{"formula": "Mg3 O1 Si1", "sg": "P4/mbm, No. 127", "xc": "hybrid DFT (HSE06)", "calculated electronic band gap [eV]": 0.00}
{"formula": "F2 In2 Mg6 O18 Sb2 Zn5", "sg": "I4̄, No. 82", "case": "ion: Mn2+", "xc": "a hybrid's calculation of manganese's light (HSE06 ΔSCF on r²SCAN+U's structure, scaled to measurement)", "Eem(Mn²⁺) [eV]": 2.6}
{"formula": "As2 Cu1 Ga1 K2", "sg": "Ibam, No. 72", "xc": "r²SCAN+rVV10", "B0 [GPa]": 28}
{"formula": "Hf1 Mo1 Ti1", "sg": "P3m1, No. 156", "xc": "DFT (r2SCAN)", "remark": "the magnetic order is undecided", "magnetic moment per atom [μ_B/atom]": 0.00}
{"formula": "S3 Si2", "sg": "P3̄1m, No. 162", "xc": "r²SCAN+rVV10", "B0 [GPa]": 24}
{"formula": "Hg1 Na2 Te1", "sg": "Fm3̄m, No. 225", "xc": "DFT (r2SCAN)", "r2SCAN electronic dielectric constant": 8.87}
{"formula": "Cu1 Na2 P1", "sg": "Cmcm, No. 63", "xc": "DFT (r2SCAN)", "r2SCAN electronic dielectric constant": 8.77}
{"formula": "Mo3 N6 Ta1", "sg": "P6₃/mcm, No. 193", "xc": "DFT (r2SCAN)", "magnetic moment per atom [μ_B/atom]": 0.00}